Calculated properties

Within DFT-PBEsol, the neutral V_Ir defect (8-fold site) in tetragonal Ir-Rh-In compound Ir₃RhIn₄ (space group I4/mmm, tetragonal) (32-atom cell) is found to have a density of states within about 0.4 eV of the Fermi level of 0.483 states/eV per atom.
tetragonal Ti₄Ru₂NiPtBi₄ (space group I4̄, tetragonal) was studied in DFT-PBEsol, where its hole mass (harmonic mean over directions) equals 0.664 m_e and its energy of mixing from Ti2RuNiBi2 and Ti2RuPtBi2 in the I-42d structure equals -0.420 meV/atom.
Se substituting for S in Zr2AgS4 (space group Fd-3m) (1 in 32) was studied in DFT-PBEsol, where its substitution energy equals 0.5 eV.
Within DFT-PBEsol, B substituting for Zn in Ba2CuZnO4 (space group P4/mmm) (1 in 4) is found to have a lattice constant a of 3.901 Å, a lattice constant c of 9.095 Å, a mean distance from the doped site to its 2 nearest neighbours of 1.269 Å and a change in volume per atom of 1.559 %.
monoclinic CuAgCl₈ (copper silver chloride) (space group C2, monoclinic) was studied in DFT (LDA), where its density of states within about 0.4 eV of the Fermi level equals 0.427 states/eV per atom.
The neutral V_Si defect in orthorhombic La₅GeSi₂ (space group Fmmm, orthorhombic) (32-atom cell, from the pure elements) was studied in DFT-PBEsol, where its defect formation energy equals 2.6 eV.
Si substituting for As (site 2 of 6) in In6AlAs6Sb (space group Cm) (1 in 18) was studied in BEEF-vdW, where its calculated gap between filled and empty levels equals 0.000 eV.
Within DFT-HSE06, a (001)-oriented surface of monoclinic CsAuTeSe₂ (space group C2/c, monoclinic) (7.3 Å film) is found to have an electron affinity of 2.9 eV.
A (010)-oriented surface of orthorhombic GeO₂ (space group Pna2₁, orthorhombic) (14.3 Å film) was studied in DFT-r2SCAN, where its ionization energy equals 8.2 eV.
A (112̄0)-oriented surface of rhombohedral Pd-Au-In compound PdAuIn (space group R3̄m, rhombohedral) (8.8 Å film) was studied in HSEsol+SOC, where its calculated band gap equals 0.0 eV.
Within DFT-r2SCAN, Ni7Si3 (space group C2/m) is found to have an energy of formation of -0.5 eV/atom.
Within r2SCAN+D3(BJ)-ATM, a (001)-oriented surface of orthorhombic Pd-In-Sn compound Pd₈InSn₂ (space group Immm, orthorhombic) (18.2 Å film) (remark: doubtful) is found to have a density of states within about 0.2 eV of the Fermi level of 0.323 states/eV per atom.
orthorhombic Sc₂Ti₃Mn₃P₄ (scandium titanium manganese phosphide) (space group Pmm2, orthorhombic) was studied in DFT-r2SCAN (remark: doubtful), where its net moment equals 0.6 μB/atom.
Within DFT-PBEsol, monoclinic BaTiO₃ (barium titanium oxide) (space group C2/c, monoclinic) is found to have a volume of 17 Å³/atom. Experiment gives BaTiO3 (R3m) a volume of 12.84 Å³/atom (diffraction).
A 2D sheet of monoclinic UB₂O₆ (space group C2/c, monoclinic) (2 layers) was studied in PBEsol+U+D4, where its calculated smallest direct gap equals 4.087 eV.
Within DFT (LDA), the neutral V_Te defect in rhombohedral Sc₂TeS (space group R3m, rhombohedral) (28-atom cell, from the pure elements) (remark: doubtful: it includes the strain energy of another functional's geometry) is found to have a defect formation energy of 3.9 eV.